Calculations on HgCsSb in P-6m2 with r²SCAN+rVV10 yield a volume per atom of 39.4 Å3/atom. With r²SCANh, we obtain for KTaTeO6 in P-4m2 (no spin) a volume per atom of 14.9 Å3/atom. Calculations on FeCd6O8 in I4/mmm with r²SCAN+U yield a total magnetic moment per atom of 0.27 μ_B/atom. With r²SCAN+U, we obtain for ThMn4Ni3O12 in Im-3 a volume per atom of 10.1 Å3/atom. Measurements on Ta2Si (tetragonal, I4/mcm) find a density of 13.54 g/cm³ (X-ray density). Calculations on Ta2Si in P4/nmm with PBE yield a mass density of 12.93 g/cm³, a signed distance to the hull of all other phases (positive above) of 183 meV per atom, an energy of cohesion of 7.32 eV atom⁻¹ and a D(EF) of 0.53 per eV per atom. With r²SCAN, we obtain for FeSi4P4 in P1 a formation energy per atom of -0.27 eV atom⁻¹. With r²SCAN, we obtain for Tc2YNaO6 in Pmc21 a mass density of 5.86 g/cm³, a signed distance to the hull of all other phases (positive above) of -8 meV per atom and an energy of cohesion of 5.79 eV atom⁻¹. Calculations on SnSc3B4 in P-6m2 with PBE yield a compression modulus of 134 GPa. With r²SCAN, we obtain for BePtC2N2 in P42/mmc a formation energy per atom of -0.13 eV atom⁻¹. Calculations on Sr2LiNI2 in P-3m1 with HSE06 yield a theoretical band-gap energy of 3.03 eV. With r²SCAN, we obtain for Bi2Na6Cl in P63/mcm (NSP calculation) a volume per atom of 28.6 Å3/atom. Calculations on NbScRa2O6 in Fm-3m with HSE06 yield a theoretical band-gap energy of 4.25 eV. With r²SCAN, we obtain for Pd6Cs3Te2Se6 in Amm2 a total magnetic moment per atom of 0.00 μ_B/atom. In experiments on Au2Ho (I4/mmm), the volume is 20.15 Å³/atom (diffraction). Calculations on Au2Ho in Imma with PBE yield a volume per atom of 21.8 Å3/atom. When Pd3P2S8 (P-3m1) is measured, the volume is 22.54 Å³/atom (diffraction). Calculations on Pd3P2S8 in P-3m1 with r²SCAN yield a volume per atom of 24.3 Å3/atom. With HSE06, we obtain for P2Se3 in I213 a theoretical direct band gap of 2.82 eV.